At the r²SCAN level, Ba2OTe (space group P4/nmm) shows a volume per atom of 32.4 A^3/atom. Experiment gives it a volume of 31.49 Å³/atom (200 K, diffraction).
According to r²SCANh, Cd₂Sn₂NAs₃ (space group C2) has a volume per atom of 24.3 A^3/atom.
According to LDA, KTlSeS (space group Ima2) has a volume per atom of 25.6 A^3/atom.
At the SCAN+rVV10 level, CsCl-type ZnMn shows a volume per atom of 14.0 A^3/atom. In the lab, ZnMn (Pm-3m) shows a volume of 14.47 Å³/atom (diffraction).